Computed values

## MoS3 (Imma), -2% biaxial strain in the (001) plane
DFT-LDA results
mean density of states in a window of roughly ±0.2 eV centred on E_F: 0.746 states/eV per atom

## NbAgCo4 (F-43m)
HSEsol results
remark: doubtful
magnetization M: 1.05 μB/atom

## CrFe2ScN (P4/mmm)
r2SCAN meta-GGA results
E_f: -0.15 eV per atom

## cubic strontium aluminum niobate (Fm-3m)
HSE06+BSE results
lowest direct exciton binding energy: 0.756 eV
589 nm refractive index with excitonic contributions included: 2.207

## tetragonal MnRh2Al3 (P4/mmm)
DFT (PBEsol) results
elastic modulus C13: 132.6 GPa
elastic modulus C33: 241.9 GPa
elastic modulus C44: 128.3 GPa
maximum site-projected spin moment: 1.733 Bohr magnetons
isotropic Poisson ratio (VRH): 0.268
longitudinal sound speed in the polycrystalline material: 6.613 km s⁻¹

## tetragonal Ca2Ni (I4/mcm)
BEEF-vdW results
E_f: -0.08 eV per atom

## trigonal CaMg5As4 (P-3m1)
r2SCAN meta-GGA results
remark: without LO-TO splitting
highest-frequency Γ mode without LO–TO splitting: 290 cm-1

## orthorhombic InGa3Sb3As (Pmm2), +1.5% uniaxial strain along [100]
DFT (PBEsol) results
lowest optical phonon frequency at Γ (imaginary shown as negative): 38.67 cm-1

## orthorhombic PNO2F6 (Cmmm), at 1 GPa
rVV10 results
theoretical minimum direct band gap: 3.092 eV

## AsCrF6 (R-3)
HSE06 hybrid DFT results
theoretical band gap E_g: 4.40 eV

## InAl3BN5 (R3m)
HSE06 hybrid DFT results
remark: doubtful: it includes the strain energy of another functional's geometry
E_f: -0.79 eV per atom

## MgNiAl2 (Cmcm)
r2SCAN meta-GGA results
Debye temperature Θ_D from the average sound velocity: 484.9 K

## CsHg2InSe4 (I222)
r2SCAN meta-GGA results
lowest optical phonon frequency at Γ (imaginary shown as negative): 22.40 cm-1
relative permittivity ε_r (electronic contribution, averaged over directions): 5.168
mean long-wavelength refractive index: 2.273

## orthorhombic GeHfO4 (C2221)
r2SCAN meta-GGA results
theoretical minimum direct band gap: 5.187 eV

## ThOsH6 (R-3m), at 6 GPa
AK13 results
relative permittivity ε_r (electronic contribution, averaged over directions): 7.849
mean long-wavelength refractive index: 2.802
linear birefringence (e-ray index minus o-ray index): 0.081

## orthorhombic La6InPb3 (Pmm2)
r2SCAN meta-GGA results
remark: doubtful: it relaxed to a cell whose proportions differ from the given one's by over 8%
lowest optical phonon frequency at Γ (imaginary shown as negative): -26.48 cm-1

## AuPS2 (Cm)
DFT-LDA results
V/N: 19.8 Å³/atom

## rhombohedral GaAlN2 (R3m), at 6 GPa
HSE06 hybrid DFT results
theoretical band gap E_g: 4.29 eV

## Zr2Zn2Ag2InAl (P-4m2)
HSE06 hybrid DFT results
mean density of states in a window of roughly ±0.2 eV centred on E_F: 0.272 states/eV per atom

## orthorhombic Rb2FeIr3As4 (C222)
PET-OMat-S (machine-learned potential) results
modulus of rigidity (Hill average): 30.26 GPa
Young's modulus (Voigt–Reuss–Hill average): 77.29 GPa
highest zone-center phonon frequency of the computed cell: 287.8 cm-1
mixing energy relative to RbIr2As2 and RbFe2As2 in the I4/mmm structure: -13.58 meV per atom
isotropic Poisson ratio (VRH): 0.277
longitudinal sound speed in the polycrystalline material: 3.500 km s⁻¹

## orthorhombic BaSrZn3O5 (Amm2)
vdW-DF3-opt2 results
mean density of states in a window of roughly ±0.2 eV centred on E_F: 0.094 states/eV per atom

## cassiterite (tin dioxide), +0.8% uniaxial strain along [110]
HISS results
V/N: 11.8 Å³/atom
measured: unstrained SnO2 (P42/mnm): volume = 11.91 Å³/atom (diffraction)

## tetragonal Ca6MgCd3Al2 (I4mm)
DFT (PBEsol) results
V/N: 26.5 Å³/atom

## zinc-blende SnC (F-43m)
r2SCAN meta-GGA results
mixing energy relative to C and Sn in the Fd-3m structure: 696.7 meV per atom

## hexagonal RbBrF2 (P63/mmc), -2% biaxial strain in the (0001) plane
HISS results
V/N: 26.9 Å³/atom

## tetragonal Ag2CdVTe4 (I-42m), -1.5% uniaxial strain along [001]
N12 results
mean density of states in a window of roughly ±0.2 eV centred on E_F: 0.381 states/eV per atom
spin polarisation near the Fermi level: 98.07 %
maximum site-projected spin moment: 1.092 Bohr magnetons
elastic strain energy: 0.402 meV per atom
tension-positive uniaxial stress: -0.298 GPa

## tetragonal Ir2PdSi2 (P4/mbm)
DFT (PBEsol) results
V/N: 13.6 Å³/atom

## tetragonal Ga2Al3Bi5 (I-4m2)
PET-OMat-S+D3(BJ) (machine-learned potential) results
V/N: 32.3 Å³/atom

## trigonal BaCa2MgSi2O8 (P-3)
rigid-ion Morse (force field) results
lowest optical phonon frequency at Γ (imaginary shown as negative): 99.17 cm-1

## orthorhombic AlGa3Sb2Bi2 (Fmm2)
r2SCAN meta-GGA results
mean density of states in a window of roughly ±0.4 eV centred on E_F: 0.040 states/eV per atom
highest zone-center phonon frequency of the computed cell: 296.4 cm-1
mixing energy relative to Ga2SbBi and Al2SbBi in the P-4m2 structure: 3.681 meV per atom

## La2MoWN6 (Pm)
WC results
E_f: -1.30 eV per atom

## rhombohedral Cd4HgS2Se3 (R3m)
r2SCAN meta-GGA results
V/N: 27.6 Å³/atom